| Compound | Space group | Case | Theory | Atomic volume [Å^3/atom] | observed |
|---|---|---|---|---|---|
| ScGaN$_2$ | P4/mmm, tetragonal | - | PET-OMat-S (machine-learned potential) | 10.8 | - |
| SnGe | F$\bar{4}$3m, cubic | - | r²SCAN+rVV10 | 28.5 | - |
| GeSi2N4 | P21/m | -1% biaxial strain in the (010) plane | PET-OMat-S (machine-learned potential) | 11.1 | - |
| Ga3PAsSb | Imm2 | - | revPBE | 25.4 | - |
| cubic CsPbF$_3$ | Pm$\bar{3}$m, cubic | - | PET-OMAD-S (machine-learned potential) | 22.3 | volume 21.77 Å³/atom (diffraction) |
| rutile SnO$_2$ | - | +1.5% uniaxial strain along [001] | SevenNet-0 (machine-learned potential) | 12.6 | unstrained SnO2 (P42/mnm): volume 11.91 Å³/atom (diffraction) |
| Ga3AlO6 | Cm | -1.5% uniaxial strain along [001] | GFN1-xTB (tight binding) | 11.0 | - |
| KPb$_2$PCl$_2$ | P$\bar{6}$m2, hexagonal | at 2 GPa | DFT-PBE | 28.5 | - |